DFT results

1. strontium lead bromide SrPbBr4 in P2/m: r2SCAN+rVV10 volume 35.9 Å³ per atom
2. K2TeI6 in Fm-3m: GGA-PBEsol (remark: doubtful) direction-averaged hole mass m_h (harmonic mean) 0.735 m_0
3. CsAu (cesium auride) in Cmcm: ωB97X calculated direct band gap 3.668 eV
4. Hf2ZrCN2 in Fmmm: r2SCAN+SOC volume 12.1 Å³ per atom
5. AlBAs2 in P-4m2, +0.5% biaxial strain in the (001) plane: r²SCAN strain energy E_s 0.501 meV per atom, average in-plane stress (tensile positive) 0.897 GPa
6. titanium nickel silicide TiNiSi2 in P4/nmm: WC DOS near E_F (about ±0.2 eV) 0.731 states/eV per atom
7. NaBiSn2O6 in Imm2: HSE calculated direct band gap 4.366 eV
8. SrZrO3 (strontium zirconate) in Imma: GGA-PBEsol Hill shear modulus 79.78 GPa, E_VRH 205.1 GPa, ν (Hill average) 0.285, isotropic aggregate V_P 6.963 km/s, polycrystalline transverse sound velocity 3.817 km/s [experimental value: SrZrO3 (Pnma): Poisson's ratio 0.25; SrZrO3 (perovskite, Pnma): Young's modulus 170 GPa]
9. cadmium gallium oxide Cd2Ga2O5 in R3m: GGA-PBEsol elastic constant C44 21.23 GPa, ν (Hill average) 0.422, isotropic aggregate V_P 5.200 km/s, polycrystalline transverse sound velocity 1.909 km/s, Debye temperature Θ_D from the average sound velocity 278.0 K
10. BaSrCd4Ag2Zn2 in Amm2: MACE-MPA-0 (machine-learned potential) ΔH_f -0.25 eV per atom
11. intermetallic Rh2PtAl in P4/mmm: r²SCAN lowest zone-center optical phonon frequency (negative if imaginary) 130.4 cm^-1, phonon-limited basal-plane resistivity at 300 K 13.59 micro-ohm cm, ρ_c (phonon-limited, 300 K) 11.04 micro-ohm cm, electron-phonon coupling strength λ 0.393, electron mean free path (EMFP) at 300 K 6.401 nm
12. barium calcium sulfide Ba3CaS4 in Cmmm: GGA-PBEsol incompressibility 49 GPa
13. Ag2CdGeTe4 in I-4: GAM ΔH_f -0.17 eV per atom
14. CuAlSeS in Pm: r²SCAN average distance from Se to its 3 nearest neighbors 2.370 Å, average distance from S to its 3 nearest neighbors 2.237 Å
15. Mo3In in P4/mmm, on the lattice of Ta3In: r²SCAN mean distance to the closest neighbouring atom 2.757 Å, mean first-shell distance at the Mo site 2.934 Å
16. InGaAlP3 in P3m1: TASK direction-averaged hole mass m_h (harmonic mean) 0.303 m_0
17. calcium niobium oxide CaNbO3 in R-3c: GGA-PBEsol (remark: doubtful: two programs disagree under PBEsol) optical reflectance for 589 nm light 3.189 %, real part of the complex refractive index at 589 nm 0.933, k at 589 nm 0.344
18. intermetallic YMgAl4 in F-43m: HISS calculated E_gap 0.00 eV
19. Sn4S3Se in Pmmm: r2SCAN+SOC volume 25.1 Å³ per atom
20. tantalum niobium vanadium nitride TaNbVN3 in Amm2: HSEsol DOS near E_F (about ±0.2 eV) 0.046 states/eV per atom
21. TaFeNiAl in F-43m, on the lattice of TaFeIrAl: HSE magnetic moment per atom 0.50 μ_B/atom
22. cadmium palladium copper phosphide Cd2PdCuP2 in P-6m2: r²SCAN volume 17.6 Å³ per atom
23. C38-type manganese aluminum germanide, under 20 GPa pressure: GGA-PBEsol DOS near E_F (about ±0.2 eV) 0.518 states/eV per atom, spin polarization around the Fermi energy -55.56 %, largest on-site spin moment 1.672 Bohr magnetons [experimental value: MnAlGe (P4/nmm) at ambient pressure: ordered moment 1.4 μB (powder, for Mn, neutron diffraction)]
24. Al2PAs in P3m1, under 0.5 GPa pressure: HSE calculated direct band gap 2.784 eV
25. SrSc2S2Se2 in Cccm: r²SCAN volume 27.8 Å³ per atom
26. CdSnZn2Te4 in C2/m: PET-MAD-S 1.6 (machine-learned potential) volume 26.6 Å³ per atom
27. Lu3S2 in R-3m: BEEF-vdW ΔH_f -1.48 eV per atom
28. LiPF6 (lithium hexafluorophosphate) in Fm-3m: DFT-LDA volume 11.3 Å³ per atom
29. BaSiP2O8 in C2/m, under 1.5 GPa pressure: GW (G₀W₀@HSE06) calculated E_gap 8.73 eV
30. Sc2PBi in P63/mmc, (11-20) in-plane biaxial strain of +0.5%: r2SCAN+SOC volume 22.7 Å³ per atom
31. L12 Pt3In in Pm-3m: vdW-DF3-opt1 calculated E_gap 0.00 eV [experimental value: band gap 0 eV (Cu3Au type, a metal, no gap)]
32. cubic copper nitride, (001) in-plane biaxial strain of +0.75%: PET-OMat-S (machine-learned potential) volume 14.0 Å³ per atom [experimental value: unstrained Cu3N (Pm-3m): volume 13.87 Å³/atom (diffraction)]